Ru4HfNbSi4 (P4/mmm); PET-OMat-S (machine-learned potential); energy of formation -0.55 eV per atom
lead hafnium fluoride Pb₃HfF₁₀ (Pmmm); LDA (remark: doubtful: it includes the strain energy of another functional's geometry); energy of formation -2.94 eV per atom
GeBi₂Te₄ (R-3m), at 4.5 GPa; rev-vdW-DF2; volume 29.6 Å³ per atom [experiment: GeBi2Te4 (R-3m) at ambient pressure: volume 29.61 Å³/atom (diffraction)]
Cd₂OS (P3m1), +3.6% biaxial strain parallel to (0001); HSE06; calculated smallest direct gap 0.869 eV
SnGeSi₄ (P-1), uniaxial [010] strain of -1.5%; PBEsol; energy relative to the unstrained cell 2.094 meV/atom; uniaxial stress, positive in tension -1.976 GPa
scandium bismuth iron oxide Sc₂BiFeO₆ (Cm); HSE06; net moment 0.50 μB per atom
potassium lanthanum lutetium telluride K₂LaLuTe₄ (C2/m); PBEsol; calculated smallest direct gap 1.423 eV
magnesium zinc oxide MgZnO₂ (P-4m2), (001)-plane biaxial strain: +1%, cell clamped out of plane; PBE; mean distance to the nearest neighbour 2.006 Å; shortest distance from O to its first shell of neighbours 2.001 Å; longest distance from O to its first shell of neighbours 2.020 Å
Fe₂Pt₃Co₃ intermetallic (P4mm); PBEsol; energy of formation -0.10 eV per atom
trizinc diarsenide (Pn-3m); AM05; volume 20.0 Å³ per atom [experiment: volume 19.61 Å³/atom (diffraction)]
In₃GaTe₂Se₂ (P3m1), uniaxial [1-100] strain of -4.5%; HSE03; calculated band gap 0.92 eV
NaSb2 (C2/m); PBE; density of states within about 0.2 eV of the Fermi level 0.108 states/eV per atom
Mn₂Sb₂Te₅ (P-3m1), AFM stacking of FM (10-11) layers; r2SCAN; largest spin moment on one atom 4.314 μB
TiSi₂O₆ (C2), uniaxial [010] strain of -2.4%; rigid-ion Morse (force field); volume 14.1 Å³ per atom
copper scandium gallium oxide Cu₂ScGaO₄ (P-3m1); PBE0; calculated band gap 3.31 eV
K₂SbNbO₆ (Pmm2), -2% biaxial strain parallel to (100); PBEsol; energy relative to the unstrained cell 12.66 meV/atom; mean in-plane stress, positive in tension -8.567 GPa
LaYH₆O₆ (P-6); PBEsol (remark: without LO-TO splitting); top optical phonon 3660 cm⁻¹
Sr₂MnAs₂O₉ (C2/c); PBE+U; net moment 0.21 μB per atom
niobium tungsten molybdenum sulfide NbWMo₂S₈ (Imm2); optB86b-vdW; density of states within about 0.4 eV of the Fermi level 0.226 states/eV per atom
TaAlB4 (Pmmm); PBE; lattice constant a 3.035 Å; lattice constant b 3.318 Å; lattice constant c 5.275 Å; density 7.854 g/cm³; mean distance to the nearest neighbour 1.961 Å
copper thallium indium selenide Cu₂TlInSe₄ (I-4); PBEsol (remark: doubtful: it includes the strain energy of another functional's geometry); energy of formation -0.30 eV per atom
lithium lanthanum lead phosphide LiLaPbP₂ (Pmmm); PET-OMat-S (machine-learned potential); lowest optical phonon at the zone centre (negative if imaginary) -38.70 cm⁻¹
yttrium indium aluminum oxide YIn₂AlO₆ (R3), lattice fixed to that of ScIn₂AlO₆; PBEsol; mean distance to the nearest neighbour 1.971 Å; mean distance from the Y site to its 6 nearest neighbours 2.248 Å
FeZnAsCl (Cm), +2.4% biaxial strain parallel to (001); PBE+D3(BJ); calculated band gap 0.00 eV
lanthanum oxyselenide (P-3m1), uniaxial [0001] strain of +2%; PBEsol; volume 20.3 Å³ per atom [experiment: unstrained La2O2Se (P-3m1): volume 20.44 Å³/atom (diffraction)]
sodium antimonide NaSb (P2₁/c); PBE; volume 30.4 Å³ per atom [experiment: volume 29.80 Å³/atom (diffraction)]
Ca3SiO (Imma); MACE-MPA-0 (machine-learned potential); volume 21.5 Å³ per atom [experiment: Ca3SiO (Pnma): volume 20.98 Å³/atom (diffraction)]
SbGaNAs (Pmm2); PBE+D3(BJ); energy of formation 0.24 eV per atom
diamond-structure elemental lead (Fd-3m); r2SCAN; density 8.280 g/cm³; mean distance to the nearest neighbour 3.000 Å; lattice constant a 6.927 Å; mean distance from the Pb site to its 4 nearest neighbours 3.000 Å [experiment: Pb (Fm-3m): density 11.34 g/cm³ (cast)]
barium aluminum zirconium oxide BaAl₂ZrO₆ (R32); RPBE; hole mass (harmonic mean over directions) 1.082 m_e
Li4Cd2SnGeS8 (Pm), at 1 GPa; MACE-MPA-0 (machine-learned potential); volume 22.1 Å³ per atom
lutetium indium gallium oxide Lu₂InGaO₆ (P-6m2); PBE; volume 13.0 Å³ per atom